Q: What does DFT-r2SCAN give for Ga3AlAs4 (space group I-42m) (+1.5% biaxial strain in the (100) plane, other dimensions held)?
A: The theoretical minimum direct band gap is 1.046 eV.
In the lab, Ga0.75Al0.25As (alloy, F-43m) shows a band gap of 1.81 eV (film, 300 K, direct, reflectivity).

Task: estimate the TPSS result for CuInO2 (copper indium oxide) (space group P4mm) (under an applied pressure of 12 GPa).
Answer: density of states N(E) averaged over approximately EF ± 0.2 eV 0.262 states/eV per atom and mean Fermi velocity ⟨vF⟩ 6.194 10⁵ m/s

Q: What does PET-MAD-S 1.6 (machine-learned potential) give for NbSi3C2Ge2 (space group P3m1) (remark: without LO-TO splitting)?
A: The ω_max(Γ) is 741 cm-1.

Task: estimate the SevenNet-0 (machine-learned potential) result for Al2GaBNSb3 (space group Amm2) (remark: without LO-TO splitting).
Answer: ω_max(Γ) 598 cm-1

Task: estimate the DFT-PBE result for AlB2-type yttrium diboride (space group P6/mmm) (biaxial ε∥ = +0.8%, (0001) plane).
Answer: density of states N(E) averaged over approximately EF ± 0.2 eV 0.318 states/eV per atom, mean Fermi velocity ⟨vF⟩ 6.048 10⁵ m/s, E(ε) − E(0) 1.611 meV/atom and avg. in-plane stress (+ = tension) 3.050 GPa

Task: estimate the PET-OMat-S (machine-learned potential) result for HfZr4C2N3 (space group R-3m) (+2.4% axial strain in the [0001] direction).
Answer: average volume per atom 12.6 A^3/atom

Task: estimate the DFT-r2SCAN result for SnSi2Ge3 (space group P3m1).
Answer: theoretical band gap 0.23 eV

Task: estimate the DFT-PBE result for GaAlSb2 (space group R3m).
Answer: C33 94.95 GPa, C44 25.54 GPa, isotropic Poisson ratio (VRH) 0.244, calculated Vickers hardness (empirical relation) 4.342 GPa, longitudinal acoustic velocity (polycrystalline average) 4.260 km/s and polycrystalline transverse sound velocity 2.478 km/s
Measurements on Al0.5Ga0.5Sb (alloy, F-43m) find a Knoop hardness of 335 kgf/mm² (polycrystal).

Q: What does DFT (LDA) give for SnAlS2F (space group P4/mmm)?
A: The GH is 64.47 GPa, the E_Hill is 158.8 GPa, the C11 is 185.4 GPa, the C12 is 67.07 GPa, the C13 is 40.38 GPa and the C33 is 220.6 GPa.

Task: estimate the HSE06@PBE result for 10H-ZnS (space group P63mc) (started as P63mc (form 1)).
Answer: theoretical minimum direct band gap 3.337 eV
Measurements on ZnS (sphalerite, F-43m) find a band gap of 3.6 eV.

Q: What does vdW-DF give for Mg2CaHgO4 (space group R3m) (under an applied pressure of 20 GPa) (remark: doubtful)?
A: The hole conductivity effective mass (directional harmonic mean) is 1.402 m₀.

Task: estimate the rev-vdW-DF2 result for CuCl2 (cupric chloride) (space group Pnnm) (-3% (010) biaxial strain, out-of-plane dimension fixed).
Answer: mean NN distance 2.250 angstrom, distance from copper to the closest atom in its first coordination shell 2.250 angstrom and longest Cu–neighbour distance in the first coordination sphere 2.250 angstrom

Q: What does DFT-PBEsol give for ZrNbSi2 (space group P21/m)?
A: The density of states N(E) averaged over approximately EF ± 0.2 eV is 0.469 states/eV per atom.

Q: What does DFT-PBE give for BeSO4 (beryllium sulphate) (space group F-43m)?
A: The cell length a is 7.134 angstrom, the ρ is 1.922 g/cm3 and the mean NN distance is 1.496 angstrom.
As measured, BeSO4 (I-4) has a density of 2.43 g/cm³.

Task: estimate the DFT-PBE result for Ti3Nb (space group Imm2) (-1% biaxial strain in the (100) plane).
Answer: cell length a 2.839 angstrom, cell parameter along the b axis 9.349 angstrom, c-axis lattice parameter 5.217 angstrom, ρ 5.673 g/cm3, mean NN distance 2.733 angstrom and distance from titanium to the closest atom in its first coordination shell 2.716 angstrom

Task: estimate the DFT-r2SCAN result for Sc2Cd3SnO8 (space group Cm).
Answer: cell length a 18.43 angstrom, cell parameter along the b axis 3.363 angstrom, c-axis lattice parameter 6.381 angstrom, ρ 5.726 g/cm3, mean NN distance 2.085 angstrom and β angle of the conventional unit cell 98.82 degrees

Q: What does PET-OMat-S (machine-learned potential) give for Sc2InN3 (space group C2/m) (-0.75% axial strain in the [001] direction)?
A: The average volume per atom is 12.0 A^3/atom.

Task: estimate the GW (G0W0@PBE) result for PtS (platinum monosulfide) (space group P42/mmc) (+2% (001) biaxial strain, out-of-plane dimension fixed).
Answer: theoretical minimum direct band gap 1.249 eV
In the lab, unstrained PtS (tetragonal, B17, P42/mmc) shows an optical gap of 0.8 eV (polycrystal).

Q: What does DFT-PBEsol give for monoclinic tungstic oxide (space group P21/c)?
A: The average volume per atom is 13.7 A^3/atom.
In the lab, it shows a volume of 13.24 Å³/atom (diffraction).

Task: estimate the DFT (LDA) result for SiGe (space group Ama2) (-0.8% uniaxial strain along [100]) (remark: without LO-TO splitting).
Answer: ω_max(Γ) 486 cm-1
Measurements on Si0.5Ge0.5 (diamond-type random alloy, Fd-3m) find a highest zone-centre phonon of 490 cm⁻¹ (film, 300 K, Raman scattering).

Task: estimate the DFT (LDA) result for HfCo6Ge6 (space group P6/mmm).
Answer: density of states N(E) averaged over approximately EF ± 0.4 eV 0.685 states/eV per atom

Q: What does DFT-PBE give for Mn3Fe3GaGe (space group P4mm) (biaxial ε∥ = +1.5%, (001) plane)?
A: The magnetic moment per atom is 1.50 μB per atom.

Task: estimate the DFT-PBE result for rhombohedral perovskite BiAlO3 (remark: doubtful: it includes the strain energy of another functional's geometry).
Answer: heat of formation -2.02 eV atom⁻¹

Task: estimate the HSE06@PBE result for a 2D sheet of WMoTe4.
Answer: electron affinity (EA) 3.34 eV